Calculated properties

formula; symmetry; method; atomic volume [Å^3/atom]; experimental value
ZrIrCuIn; F-43m; PET-OMat-S (machine-learned potential); 17.3; -
LaIrPd; Imma; HSE06; 19.2; -
kyanite (Al2SiO5); P-1; PET-OMAD-S (machine-learned potential); 9.3; volume = 9.13 Å³/atom (diffraction)
C8H8OSe2; P-1; HSE06+D3; 11.3; -